DFT results

Task: estimate the r²SCAN0 result for sillenite-type Bi12GeO20.
Answer: lattice parameter along the a axis 10.138 angstrom
Experimentally, Bi12GeO20 (I23) has a = 10.146 Å (cubic, 298 K).

Q: What does AM05 give for EuB6 (europium hexaboride) (Pm-3m, No. 221)?
A: The lattice parameter along the a axis is 4.126 angstrom.
As measured, EuB6 (Pm-3m) has a = 4.178 Å (CaB6 type, varies with boron content).

Task: estimate the r²SCAN+U result for CuCrO2 (R-3m).
Answer: orientation-averaged shear modulus G 61.3 GPa, tensile modulus (isotropic) 165 GPa, effective isotropic Poisson ratio 0.342, elastic stiffness constant C11 243 GPa, elastic stiffness constant C12 81.8 GPa and elastic stiffness constant C13 134 GPa
As measured, it has a C11 of 242 GPa (experimental value quoted from Aktas et al.).

Q: What does r²SCAN+D4 give for hexagonal close-packed ruthenium?
A: The compression modulus is 346 GPa.
Measurements on it find a bulk modulus of 321 GPa.

Q: What does optB88-vdW give for TiBe12 (I4/mmm)?
A: The average volume per atom is 8.5 Å3/atom.

Q: What does PBE0 give for Na2SO3 (sodium sulfite) (P-3, No. 147)?
A: The lattice parameter along the a axis is 5.470 angstrom and the unit-cell parameter c is 6.141 angstrom.
Experiment gives it a = 5.44, c = 6.13 Å (G3_2).

Q: What does r²SCAN+D3 give for double perovskite lanthanum magnesium titanate (remark: of the electrons alone, at long wavelengths)?
A: The optical refractive index is 2.20 and the double refraction is 0.0327.

Task: estimate the optB88-vdW result for half-Heusler ZrCoSb.
Answer: orientation-averaged shear modulus G 76.4 GPa, tensile modulus (isotropic) 193 GPa, effective isotropic Poisson ratio 0.265, elastic stiffness constant C11 266 GPa, elastic stiffness constant C12 72.4 GPa and elastic stiffness constant C13 72.4 GPa
In the lab, it shows a Young's modulus of 201 GPa.

Q: What does B3LYP give for LaCuOSe (lanthanum copper oxyselenide) (P4/nmm, No. 129)?
A: The lattice parameter along the a axis is 4.116 angstrom and the unit-cell parameter c is 9.102 angstrom.
When it is measured, a = 4.067, c = 8.801 Å.

Task: estimate the DD-r²SCANH result for half-Heusler DyNiSb (structure from r2SCAN relaxation) (remark: 4f levels left out).
Answer: computed direct band gap 1.53 eV

Task: estimate the OFR2 result for RuGa2 (Fddd, No. 70).
Answer: average volume per atom 13.9 Å3/atom

Q: What does B3LYP give for antifluorite magnesium plumbide?
A: The enthalpy of formation is -0.27 eV/atom.
In the lab, it shows a formation enthalpy of -50.1 kJ/mol (CaF2 type (C1), 298 K).

Task: estimate the r²SCAN-L result for 2D layered perovskite cesium antimony iodide.
Answer: average volume per atom 47.1 Å3/atom
In experiments on it, the volume is 46.04 Å³/atom (diffraction).

Q: What does HSE06+D3 give for L12 LuPt3 (Pm-3m, No. 221)?
A: The enthalpy of formation is -1.20 eV/atom.

Task: estimate the HSE06+D3 result for C15 HfCo2 (Fd-3m, No. 227).
Answer: average volume per atom 13.5 Å3/atom
Measurements on it find a volume of 13.68 Å³/atom (diffraction).

Task: estimate the vdW-DF2 result for triclinic ruthenium tetraphosphide.
Answer: average volume per atom 17.2 Å3/atom
When it is measured, the volume is 15.44 Å³/atom (diffraction).

Task: estimate the MS2 result for RbInS2 (C2/c, No. 15).
Answer: lattice parameter along the a axis 11.164 angstrom, length of lattice vector b 11.164 angstrom, unit-cell parameter c 15.645 angstrom and β angle 100.29 deg
In the lab, RbInS2 (C2/c) shows a = 11.065, b = 11.064, c = 15.58 Å (single crystal, 153 K, single-crystal X-ray diffraction, on the paper's own axes).

Task: estimate the r²SCAN0 result for bismuthinite (Bi2S3) (Pnma).
Answer: highest Γ phonon frequency (with NAC) 326 1/cm

Q: What does vdW-DF2 give for LaTi2Al20 (Fd-3m, No. 227)?
A: The net spin moment is 0.00 μ_B/atom.

Q: What does vdW-DF3-opt2 give for body-centered cubic niobium?
A: The average volume per atom is 17.8 Å3/atom.
As measured, it has a volume of 18.07 Å³/atom (diffraction).

Q: What does r²SCAN+rVV10, corrected for spin-orbit coupling give for WAl4 (Cm)?
A: The enthalpy of formation is -0.13 eV/atom.

Task: estimate the LAK result for Tl (thallium) (P63/mmc, No. 194).
Answer: longitudinal sound speed 1.66 km/s, shear-wave speed 0.711 km/s and characteristic Debye temperature Θ 71.4 K
When it is measured, the longitudinal speed of sound is 1630 m/s (hcp), the transverse speed of sound is 480 m/s and the Debye temperature is 100 K (calorimetric, from about half the Debye temperature up to it, specific heat).

Q: What does RPBE give for BaTi4O9 (barium tetratitanate) (Pmmn, No. 59)?
A: The ε∞ is 5.57.

Task: estimate the AM05 result for Tl2TeBr6 (P4/mnc, No. 128).
Answer: average volume per atom 34.5 Å3/atom
In the lab, it shows a volume of 33.10 Å³/atom (diffraction).

Q: What does rVV10 give for GdCd4O(BO3)3 (Cm, No. 8)?
A: The lattice parameter along the a axis is 8.024 angstrom, the length of lattice vector b is 15.916 angstrom, the unit-cell parameter c is 3.561 angstrom and the β angle is 100.05 deg.

Q: What does r2SCAN give for HoPt2 (Fd-3m, No. 227)?
A: The average volume per atom is 18.4 Å3/atom.
In the lab, HoPt2 (Fd-3m) shows a volume of 18.23 Å³/atom (diffraction).

Task: estimate the vdW-DF2 result for full-Heusler Co2VGa.
Answer: lattice parameter along the a axis 5.890 angstrom
When it is measured, a = 5.783 Å (L2_1 cubic full Heusler, 300 K, powder XRD).

Task: estimate the HSE06 result for CdI2-type GeI2 (P-3m1).
Answer: enthalpy of formation -0.33 eV/atom
As measured, GeI2 (P-3m1) has a formation enthalpy of -77.83 kJ/mol (powder, 298 K, solution calorimetry).

Q: What does SCAN give for La5Si3 (I4/mcm, No. 140)?
A: The enthalpy of formation is -0.65 eV/atom.

Q: What does PBEsol give for KSb5S8 (Pc, No. 7)?
A: The enthalpy of formation is -0.41 eV/atom.

Task: estimate the r2SCAN result for MgCu2-type YFe2.
Answer: site-resolved spin magnetic moment of Y 0.57 μ_B and site-resolved spin magnetic moment of Fe 2.57 μ_B
Measurements on it find an ordered moment of 1.77 μB (cubic, for Fe, from net magnetization and neutron Y moment).

Task: estimate the RPBE result for thenardite-type cadmium orthosilicate.
Answer: lattice parameter along the a axis 6.212 angstrom, length of lattice vector b 10.191 angstrom and unit-cell parameter c 11.993 angstrom
Measurements on it find a = 6.011 Å (single crystal, single-crystal X-ray diffraction, on the paper's own axes).